Formula, Space group, Case, experiment, Theory, Result
GeSe, P63mc, -, -, GGA-PBEsol, total energy with respect to the R3m structure 167.8 meV/atom
B2 ScRu, Pm-3m, +1.5% axial strain in the [110] direction, unstrained ScRu (Pm-3m): volume = 16.43 Å³/atom (diffraction), SevenNet-l3i5 (machine-learned potential), V/N 17 Å^3/atom